Calculated properties

Within DFT (PBEsol), the (001) surface of Mg2Ag (I4/mmm) (10.1 Å film) is found to have a work function φ of 3.4 eV. A sheet of trigonal GeSe2 (P-3m1, #164) (2 layers) was studied in optB88-vdW (remark: doubtful), where its work function φ equals 6.0 eV. Within revPBE+D3(BJ), a tetragonal SnCuO2(100) slab (P4/nmm, #129) (3.8 Å film) is found to have a work function φ of 4.3 eV. an orthorhombic PtCu5(010) slab (Cmmm, #65) (5.4 Å film) was studied in DFT (r2SCAN) (remark: doubtful), where its work function φ equals 4.5 eV. Within DFT (LDA), an orthorhombic V3B4(100) slab (Immm, #71) (5.9 Å film) is found to have a work function φ of 4.9 eV. Within revPBE, a (110) film of GaCo (about 12 Å thick, with Al for the outermost Ga) is found to have a work function φ of 4.6 eV. Within DFT (PBEsol), the (11-20) surface of WMoN (R3m) (7.2 Å film) is found to have a work function φ of 4.3 eV. Measurements on PtSi (Pnma) find a work function of 4.97 eV. an orthorhombic PtSi(010) slab (Pnma, #62) (7.2 Å film) was studied in r2SCAN+rVV10, where its work function φ equals 5.0 eV. Within DFT (PBEsol), an orthorhombic NbPSe(001) slab (Immm, #71) (18.6 Å film) is found to have a work function φ of 5.0 eV. A sheet of TaTe2 was studied in DFT (r2SCAN), where its work function φ equals 4.5 eV. a monoclinic TiWNi4(100) slab (C2/m, #12) (15.7 Å film) was studied in WC, where its work function φ equals 4.3 eV. a hexagonal CoPd(11-20) slab (P-6m2, #187) (5.3 Å film) was studied in DFT (PBEsol), where its work function φ equals 4.7 eV. As measured, MoTe2 (1T' (monoclinic), P21/m) has a work function of 4.5 eV (film, UPS). Within rev-vdW-DF2, a sheet of monoclinic MoTe2 (P21/m, #11) (1 layer) is found to have a work function φ of 4.7 eV. Measurements on SrRuO3 (Pnma) find a work function of 4.95 eV. an orthorhombic SrRuO3(001) slab (Pnma, #62) (5.5 Å film) was studied in DFT (PBE), where its work function φ equals 4.3 eV. a B2 YCu(110) slab (9.7 Å film) was studied in DFT (r2SCAN), where its work function φ equals 3.2 eV. Within DFT (PBE), the (100) surface of Ag2CuAl (I-4m2) (3.8 Å film) is found to have a work function φ of 4.4 eV.